Calculated properties

According to rev-vdW-DF2, rhombohedral GaS in #166 (biaxially strained by -2% in the (10-10) plane) has a V/N of 21 Å3/atom. As measured, unstrained GaS (P63/mmc) has a volume of 21.57 Å³/atom (diffraction).
According to HSE06+D3, monoclinic S8Ti3Zr in #12 has a calculated bandgap energy of 0.8 eV.